When bulk Cs2O (R-3m) is measured, the optical gap is 1.65 eV (an indirect edge, at 4.2 K, by optical absorption). We ran HSEsol on a (11-20) slab of anti-CdCl2-type cesium oxide (6.2-Å-thick slab) and found that its computed band gap is 1.71 eV.